First-principles data

compound; space group; system; experiment; method; remark; result
B2PSb; R3m; neutral F interstitial, 32-atom cell; -; HSE; doubtful; "total spin magnetic moment of the cell 0.500 Bohr magnetons; maximum site-projected spin moment 0.032 Bohr magnetons"
In2Ga3N3As2; Cm, #8; -; -; r²SCAN; -; min. internuclear distance 1.949 angstrom
Y2Rh3Sn5; Cmc21, #36; Cd replacing Sn (CdSn) (site 2 of 5), doped with 10% cadmium; -; GGA-PBEsol; -; DOS within ~0.4 eV of EF 0.500 states/eV per atom
ordered Ti0.5Zr0.5Se0.5Te1.5; P1, #1; -; -; rVV10; -; average volume per atom 28 Å³/atom
Al5N4As; Cm, #8; neutral Al vacancy (VAl) (next to 4 N), 30 atoms per supercell; -; r²SCAN; -; DOS within ~0.4 eV of EF 0.173 states/eV per atom
LaMnO3; Pnma, #62; neutral La vacancy (VLa), 40 atoms per supercell; -; r²SCAN; -; "total spin magnetic moment of the cell 29 Bohr magnetons; maximum site-projected spin moment 3.286 Bohr magnetons"
ScHf2Zn3; P4/mmm, #123; -; -; HSE; -; DOS within ~0.4 eV of EF 0.462 states/eV per atom
ZrV4Ru5; P4/mmm; -; -; GGA-PBEsol; -; "DOS within ~0.2 eV of EF 1.121 states/eV per atom; Voigt–Reuss–Hill shear modulus 85.30 GPa; Young's modulus (Voigt–Reuss–Hill average) 229.1 GPa; c11 379.6 GPa; c12 179.0 GPa; c13 182.0 GPa"
HfTiSb; P4/nmm, #129; Sn replacing Sb (SnSb), 1/8 substitution; -; TM; doubtful: it includes the strain energy of another functional's geometry; substitution energy 0.4 eV
Sb4STe5; -; sheet; -; DFT-LDA; -; ionization energy 5.1 eV
ordered Ge0.5Si2Sn0.5C2; Cm, #8; Bi replacing Ge (BiGe), 1/5 substitution; -; r2SCAN+SOC; -; DOS within ~0.4 eV of EF 0.123 states/eV per atom
ordered Cd0.875Zn0.125S; Amm2, #38; P replacing S (PS) (site 1 of 6), 1/16 substitution; -; DD-r2SCANH; doubtful: the k-mesh, or the interpolation on it, may be too coarse; "computed maximum bandgap in the neighbourhood of the Fermi energy 1.398 eV; total spin magnetic moment of the cell 1 Bohr magnetons; maximum site-projected spin moment 0.295 Bohr magnetons"
Mg2CdZnTe4; R3m; neutral Te vacancy (next to 1 Cd and 3 Zn), 32-atom cell, from the pure elements; -; AM05; doubtful: it includes the strain energy of another functional's geometry; defect formation energy 2.7 eV
HgGeSe; Pmn21; (100) surface, 11.6 Å film; -; HISS; doubtful: it includes the strain energy of another functional's geometry; E_surf 0.2 J/m^2
Ti2WNi; Fm-3m, #225; Mo replacing Ti (MoTi), 1/16 substitution; -; HSE; -; substitution energy 0.7 eV
La3Rh2PtSn3; P31m; -; -; AM05; -; DOS within ~0.4 eV of EF 0.534 states/eV per atom
GaS; Amm2, #38; -; GaS (P63/mmc): volume = 21.57 Å³/atom (diffraction); PET-MAD-S 1.6+D3(BJ) (machine-learned potential); -; average volume per atom 21 Å³/atom
BaPd2Ge; P63/mmc, #194; neutral Pd vacancy (VPd), relative to the pure elements, supercell of 32 atoms; -; mBEEF; doubtful: it includes the strain energy of another functional's geometry; defect formation energy 1.1 eV
TaFe (110); Pm-3m, #221; 6.4-Å-thick slab; -; HSE; doubtful; E_vac − EF 4.4 eV
KAu3Sn3 (100); Pmmn, #59; 11.6-Å-thick slab; -; r²SCAN; -; "mean NN distance 2.864 angstrom; film thickness measured between the outermost atomic centers 9.968 angstrom; min. internuclear distance 2.711 angstrom"
Fe5Co4Ni; P4/m, #83; -; -; PBEsol+DMFT; -; "highest long-lived on-site d-electron moment in the paramagnetic (PM) phase 2.421 Bohr magnetons; largest equal-time local magnetic moment of any d shell 2.682 Bohr magnetons"
Au2Sb; P63/mmc, #194; Sn replacing Sb (SnSb), 1/8 substitution; -; GGA-PBEsol; -; DOS within ~0.4 eV of EF 0.367 states/eV per atom
ordered Pb2SnSTe0.5Se1.5; Cm, #8; -; -; GGA-PBEsol; -; "calculated density 7.519 g/cm3; mean NN distance 2.977 angstrom; lattice constant a 22.18 angstrom; b-axis length 4.270 angstrom; c 7.391 angstrom; conventional-cell β 109.4 deg"
ordered Cu4Sn0.5Ge0.5; P422, #89; -; -; rMS-RPBEl; doubtful: it includes the strain energy of another functional's geometry; E_f 0.1 eV/atom
BaZn2AlSn (100); I4mm, #107; 6.9-Å-thick slab; -; HSE; -; computed energy gap 0.0 eV
Pb4SnSe4Te; R-3m, #166; -; -; GGA-PBEsol; without LO-TO splitting; ω_max(Γ) 149 1/cm
Th7Te12; P-6; neutral Te vacancy (site 1 of 4), 38-atom cell, Te-rich; -; PET-MAD-S 1.6 (machine-learned potential); -; defect formation energy 3.3 eV
HfTaSi; Ima2, #46; -; -; r²SCAN; -; "DOS within ~0.4 eV of EF 0.478 states/eV per atom; Voigt–Reuss–Hill shear modulus 129.3 GPa; Young's modulus (Voigt–Reuss–Hill average) 314.3 GPa; Hill-averaged Poisson ratio 0.215; longitudinal sound speed in the polycrystalline material 5.334 km/s; isotropic aggregate VS 3.214 km/s"
BaPd2Sb2; -; (100) film, about 7 Å thick, with Cu for the outermost Pd; -; optB88-vdW; -; computed energy gap 0.0 eV
Mg2CuTeO6; P1, #1; -; -; r²SCAN; -; maximum site-projected spin moment 0.697 Bohr magnetons
BaThSb2; R-3m, #166; -; -; HSE; doubtful: it includes the strain energy of another functional's geometry; E_f -1.2 eV/atom
AuAl (001); P4/nmm, #129; 21.0-Å-thick slab; -; r²SCAN; -; "mean NN distance 2.560 angstrom; film thickness measured between the outermost atomic centers 18.97 angstrom; min. internuclear distance 2.479 angstrom"